Computed values

compound	symmetry	system	measured	theory	remark	result
In2ZrTe3	C2/m	(010) surface, 6.4 Å film	-	vdW-DF3-opt2	-	surface formation energy 0.7 J/m²
rhombohedral NiAgCu4Al2 (11-20)	No. 160	8.3 Å slab	-	DFT (PBEsol)	doubtful	D(E) averaged from about 0.2 eV below to about 0.2 eV above EF 0.403 states/eV per atom
LTO La2NiO4	-	-	ordered moment 1.7 μB (for Ni, roughly, by neutron diffraction)	r2SCAN meta-GGA	-	largest local spin magnetic moment μ_spin 1.659 μ_B
monoclinic GeSi2O6	No. 15	substitutional vanadium impurity at the germanium site, on 1 of 4 sublattice sites	-	DFT (PBEsol)	-	calculated maximum bandgap in the neighbourhood of the Fermi energy 3.284 eV; calculated HOMO-LUMO gap 0.202 eV
monoclinic Ga3AlP2As2	No. 6	neutral gallium vacancy (V_Ga) (site 1 of 3), 32-atom simulation cell, with respect to the elemental phases	-	DFT (PBEsol)	-	formation energy 4.2 eV
tetragonal Pt8Ni (001)	No. 139	5.8 Å slab	-	r2SCAN meta-GGA	-	average nearest-neighbor distance ⟨dNN⟩ 2.675 angstrom; film thickness (nucleus to nucleus) 3.844 angstrom; minimum interatomic distance 2.596 angstrom
tetragonal TaCo8 (110)	No. 139	10.6 Å slab	-	HSEsol	-	calculated energy gap 0.0 eV
Y4Mg6Si3Ge	P1	-	-	SevenNet-l3i5 (machine-learned potential)	-	atomic volume 22 Å³/atom
monoclinic Rb4NiO4 (010)	No. 12	12.7 Å slab	-	HSE06 hybrid DFT	-	net spin moment 0.2 μB per atom
monoclinic Ga4Al2PAs5	No. 6	neutral gallium vacancy (V_Ga) (site 2 of 4), 24-atom simulation cell, with respect to the elemental phases	-	DFT (PBEsol)	doubtful	formation energy 3.6 eV
rhombohedral CoRhF6 (11-20)	No. 148	5.0 Å slab	-	HSE06 hybrid DFT	-	calculated energy gap 2.4 eV
monoclinic PbSn4Se5 (100)	No. 12	6.1 Å slab	-	SG4	doubtful: the cells may differ in a second way, such as a distortion that only some of them made, so their differences needn't come from the stated change	E_vac − E_VBM 4.7 eV
orthorhombic Rb2NiAs2 (100)	No. 63	6.8 Å slab	-	HISS	-	calculated smallest valence-to-conduction band gap at the same k-point 1.606 eV
tetragonal LaAg2SnGe	No. 107	-	-	DFT (PBEsol)	-	bulk elastic modulus 85 GPa
trigonal MoSi7C8	No. 156	-	-	revTPSS	-	D(E) averaged from about 0.4 eV below to about 0.4 eV above EF 0.121 states/eV per atom
tetragonal TiCrN	No. 129	-	-	DFT (PBEsol)	-	D(E) averaged from about 0.4 eV below to about 0.4 eV above EF 0.552 states/eV per atom
orthorhombic Fe5Si	No. 65	-	-	r2SCAN meta-GGA	doubtful: it relaxed to a cell whose proportions differ from the given one's by over 8%	net spin moment 2.1 μB per atom
tetragonal Fr4OCl2 (100)	No. 139	8.7 Å slab	-	r2SCAN meta-GGA	-	calculated energy gap 0.5 eV
Heusler YAu2In (110)	-	4.9 Å slab	-	HSE06 hybrid DFT	doubtful: it includes the strain energy of another functional's geometry	surface formation energy 1.0 J/m²
monoclinic FePd2Pt2	No. 8	-	-	PBEsol+DMFT	-	calculated energy gap 0.0 eV
Ag2CuInS4	I-4	-	-	DFT (PBEsol)	-	atomic volume 21 Å³/atom
Co4NiVS8	R3m	neutral V-on-Co antisite (4-fold site), 28-atom cell	-	DFT (PBEsol)	-	average outward relaxation of the first-neighbor shell around the defect 0.090 angstrom; maximum host-atom displacement 0.095 angstrom
trigonal CaIn2Ge2	No. 164	-	-	PET-OMat-S (machine-learned potential)	-	formation enthalpy -0.3 eV/atom
tetragonal Sr2Cu4GeP3	No. 115	neutral native germanium interstitial (Ge_i), simulation box of 40 atoms	-	r2SCAN meta-GGA	-	maximum host-atom displacement 1.257 angstrom